Simulation summary

Calculations on the (100) surface of monoclinic InGaO3 (C2/m) (6.3 Å film) with HSE06@PBE (remark: doubtful: differences from other cells or methods may come from unequal k-meshes, smearings or other settings) yield a theoretical Eg of 3.6 eV. When bulk InGaO3 (β-Ga2O3 type, C2/m) is measured, the band gap is 3.3 eV (approximate). With DFT-PBE, we obtain for a neutral nitrogen vacancy defect (site 7 of 8) in ordered SnGe0.5Si1.5N4 (Pm, #6) (supercell size: 28 atoms) a largest displacement of a host atom of 0.822 Å. With DFT-PBE, we obtain for the (001) Co2GaAs surface (P21, #4) (t_film = 14.2 Å) a mean nearest-neighbour distance of 2.347 Å, an extent of the slab's atomic coordinates along the surface normal of 12.68 Å and a minimum interatomic distance of 2.304 Å. With vdW-DF-C09, we obtain for the (001) NaO3Cl surface (P21/m, #11) (t_film = 6.2 Å) a VBM depth below vacuum of 6.6 eV. With SevenNet-0 (machine-learned potential), we obtain for Ca6SnGeO2 (P4/mmm) a stiffness matrix element C44 of 33.94 GPa, a maximum zone-centre vibrational frequency of the computational cell of 337.8 cm-1, a Hill-averaged Poisson ratio of 0.266, a polycrystalline P-wave velocity of 5.264 km s⁻¹, a transverse sound velocity vt of the polycrystalline aggregate of 2.973 km s⁻¹ and a θD from elastic constants of 351.6 K. With revPBE+D3(BJ), we obtain for the (100) ordered In0.2Ga0.4Al0.4As surface (I-4m2, #119) (t_film = 4.1 Å) a conduction band minimum below the vacuum level of 3.5 eV. With DFT-r2SCAN, we obtain for TaNi3 (Pmmn) an average volume per atom of 12 Å^3/atom. As measured, it has a volume of 12.22 Å³/atom (diffraction). Calculations on ScVSiGe (Pmc21, #26) with DFT-PBEsol yield a formation energy from the elements of -0.5 eV/atom. With MACE-MPA-0 (machine-learned potential), we obtain for Sc substituting for Mo in 2H-MoS2 (P63/mmc) (1 in 8) (remark: doubtful: it includes the strain energy of another functional's geometry) an energy of substitution of -0.3 eV. Calculations on Pb2RuSnO6 (I4/m) with DFT-PBE yield a formation energy from the elements of -1.1 eV/atom. With DFT-PBEsol, we obtain for tin-site aluminum in ordered Sn0.5Si0.5O2 (Cmmm, #65) (biaxial ε∥ = +1% on (001) ≡ {001}_tet, doping level 1/4) a unit-cell parameter a of 6.338 Å, a unit-cell edge length b of 6.501 Å, a lattice constant c of 2.873 Å, an average distance from the dopant site to its 6 nearest neighbors of 1.947 Å and a ΔV_atom/V_atom of -2.193 %. Calculations on Cs3KCl2I2 (I4/mmm) with DFT-r2SCAN yield an average volume per atom of 50 Å^3/atom.